According to DFT-PBEsol, LiI (Fm-3m) has a volume of 26 Å³/atom. Experimentally, it has a volume of 27.00 Å³/atom (diffraction). According to DFT-PBEsol, monoclinic Si$_{3}$CGe$_{2}$ (Cm) (+2% (010) biaxial strain) has a volume of 17 Å³/atom. At the DFT-PBE level, rutile TiO2 (P42/mnm) (at 7.5 GPa) shows a volume of 10 Å³/atom. In the lab, TiO2 (P42/mnm) at ambient pressure shows a volume of 10.41 Å³/atom (diffraction). According to PET-OMat-S (machine-learned potential), CuPt-ordered Ga$_{2}$PAs has a volume of 22 Å³/atom. According to PBE+D3(BJ), hexagonal indium sulfide InS (P-6m2) has a volume of 26 Å³/atom. In the lab, InS (Pnnm) shows a volume of 23.29 Å³/atom (diffraction). At the rigid-ion Morse (force field) level, rhombohedral scandium aluminum oxide ScAl$_{3}$O$_{6}$ (R3) (-0.5% (0001) biaxial strain) shows a volume of 9 Å³/atom. According to PET-OMat-S+D3(BJ) (machine-learned potential), C (Fd-3m) (+3% biaxial strain in the (110) plane) has a volume of 6 Å³/atom. Experimentally, unstrained C (Fd-3m) has a volume of 5.67 Å³/atom (diffraction). At the DFT-PBEsol level, monoclinic silver indium cobalt oxide Ag$_{3}$In$_{2}$CoO$_{6}$ (C2/m) shows a volume of 13 Å³/atom. At the DFT-PBE level, SnMoO5 (I4mm) (at 1.5 GPa) shows a volume of 19 Å³/atom. At the PBE+U level, monoclinic silver cobalt tantalum oxide Ag$_{2}$Co$_{3}$TaO$_{8}$ (C2/m) shows a volume of 12 Å³/atom. According to DFT-PBEsol, gamma-Ge$_{3}$N$_{4}$ (Fd-3m) has a volume of 10 Å³/atom. According to GFN1-xTB (tight binding), orthorhombic cobalt nickel silicide CoNi$_{3}$Si$_{8}$ (Pmmm) has a volume of 15 Å³/atom. According to DFT-PBEsol, Mo2Si5C7 (R3m) (at 2 GPa) has a volume of 11 Å³/atom. According to DFT-PBEsol, orthorhombic indium gallium aluminum antimonide In$_{2}$Ga$_{3}$AlSb$_{6}$ (Pmm2) has a volume of 31 Å³/atom. According to DFT (r2SCAN), hexagonal NiSe (P63/mmc) has a volume of 15 Å³/atom. Experimentally, it has a volume of 15.51 Å³/atom (diffraction). According to revTPSS, tetragonal tin germanide Sn$_{3}$Ge$_{2}$ (P4/mbm) has a volume of 23 Å³/atom. According to SevenNet-l3i5 (machine-learned potential), trigonal In$_{3}$SbAs$_{2}$ (P3m1) has a volume of 32 Å³/atom. According to DFT (r2SCAN), hexagonal sodium boride NaB (P6$_{3}$/mmc) has a volume of 15 Å³/atom. According to PET-OMat-S (machine-learned potential), monoclinic Pt$_{3}$CoGeSi$_{3}$ (Pm) (under 16 GPa pressure) has a volume of 14 Å³/atom. According to PET-OMat-S (machine-learned potential), Hf3ZrC2N2 (C2/m) (-1.2% biaxial strain in the (001) plane) has a volume of 12 Å³/atom. At the DFT (LDA) level, 1T-CrSe$_{2}$ shows a volume of 18 Å³/atom. According to DFT-PBE, modderite (CoAs) (+1.5% (001) biaxial strain) has a volume of 14 Å³/atom. In the lab, unstrained CoAs (Pnma) shows a volume of 13.52 Å³/atom (diffraction). According to DFT-PBE, TbFe3Ge9 (R32) has a volume of 17 Å³/atom. At the Stillinger-Weber (force field) level, trigonal Zn$_{3}$S$_{2}$Te (P3m1) shows a volume of 23 Å³/atom. At the MACE-MPA-0 (machine-learned potential) level, rhombohedral Mg$_{2}$SnGeO$_{6}$ (R3) (-1.6% [1-100] uniaxial strain) shows a volume of 11 Å³/atom. At the DFT (r2SCAN) level, orthorhombic lead hafnium titanium oxide Pb$_{3}$HfTi$_{2}$O$_{9}$ (Cmmm) (under 12 GPa pressure) shows a volume of 12 Å³/atom. According to LAK, B2 VRu (Pm-3m) has a volume of 14 Å³/atom. Experimentally, it has a volume of 13.50 Å³/atom (diffraction). According to DFT (LDA), orthorhombic W-Cu-Co compound W$_{2}$Cu$_{3}$Co$_{3}$ (Amm2) has a volume of 12 Å³/atom. At the PBE+D3(BJ) level, MoNbSe4 (P-6m2) shows a volume of 20 Å³/atom. According to DFT-PBEsol, monoclinic cesium copper selenide Cs$_{3}$Cu$_{8}$Se$_{6}$ (C2/m) has a volume of 22 Å³/atom. In experiments on it, the volume is 22.98 Å³/atom (diffraction). According to PET-MAD-S 1.6 (machine-learned potential), tetragonal Zn-Ga compound ZnGa$_{2}$ (P4/mmm) has a volume of 17 Å³/atom. According to DFT (r2SCAN), rhombohedral MgHgSeTe (R3m) (-4.5% [1-100] uniaxial strain) has a volume of 30 Å³/atom.